Simulation summary

[DD-r2SCANH] magnesium chromate [Cmcm, orthorhombic], fixed MgMoO4 cell: calculated Eg (direct) = 4.750 eV
[HISS] lanthanum vanadate [I4_1/a, tetragonal]: calculated Eg (direct) = 5.484 eV
[LDA (VWN)] LiBeP [P4/nmm, tetragonal]: calculated Eg (direct) = 1.543 eV
[DD-r2SCANH] SrBaAsCl [R3m]: calculated Eg (direct) = 2.434 eV
[DFT (LDA)] MgTiRhAl [F-43m]: calculated Eg (direct) = 1.380 eV
[BEEF-vdW] In5P4Sb [I-4m2], -3% biaxial strain in the (001) plane, other dimensions held (remark: doubtful: the gap is so narrow that the bands may be crossed or inverted): calculated Eg (direct) = 0.045 eV
[r2SCAN+SOC] CsHTe3 [P2_1, monoclinic]: calculated Eg (direct) = 1.220 eV
[HSE06+D3(BJ)] MgZn2Cl6 [C2/m, monoclinic]: calculated Eg (direct) = 6.087 eV, GH = 14.01 GPa, Hill-averaged Young's modulus = 35.89 GPa, Poisson's ratio (Hill) = 0.281
[hybrid DFT (HSE06)] BeCdGe2As4 [I-4, tetragonal]: calculated Eg (direct) = 1.102 eV
[rVV10] AlBN2 [Pm]: calculated Eg (direct) = 3.011 eV
[hybrid DFT (HSE06)] SrMgCu2As2 [P-3m1, trigonal]: calculated Eg (direct) = 0.685 eV, hole conductivity effective mass (directional harmonic mean) = 0.118 m_e
[HISS] Ga3AlN3As [Cm, monoclinic] (remark: doubtful): calculated Eg (direct) = 0.653 eV
[hybrid DFT (HSE06)] YIn2GaO6 [P-6m2]: calculated Eg (direct) = 3.276 eV
[DFT (LDA)] Y2CN2O2 [P-3m1, trigonal]: calculated Eg (direct) = 3.708 eV
[HSE12] ordered Cd0.25Hg0.75S [P-43m, cubic], fixed MgHg3S4 cell: calculated Eg (direct) = 1.174 eV
[GW (G0W0@r2SCAN)] KSnFI2 [P2_1/m, monoclinic], +3% biaxial strain parallel to (001), zero out-of-plane strain: calculated Eg (direct) = 4.051 eV
[hybrid DFT (HSE06)] LiCd2AlO4 [I-42m, tetragonal]: calculated Eg (direct) = 2.958 eV
[SOGGA] Ba2CN2BrI [Cm], at 3 GPa: calculated Eg (direct) = 3.845 eV
[LC-ωPBE] ScTl2InCl6 [R3, rhombohedral], +3% axial strain in the [1-100] direction: calculated Eg (direct) = 8.544 eV
[HSEsol] MgGePAs [I212121]: calculated Eg (direct) = 1.882 eV
[MVS] Cs3Ag3P2 [R-3m, rhombohedral]: calculated Eg (direct) = 1.917 eV
[hybrid DFT (HSE06)] BN [F-43m], -1% uniaxial strain along [111]: calculated Eg (direct) = 10.43 eV; vs measured: BN (hexagonal (h-BN), P63/mmc): smallest direct gap 6.4 eV (film, 300 K, photocurrent spectroscopy)
[DFT (LDA)] Cs2SrHgCl6 [Fm-3m, cubic]: calculated Eg (direct) = 3.336 eV
[r2SCAN+D3(BJ)] SeOF2 [Pca21], at 4 GPa: calculated Eg (direct) = 4.122 eV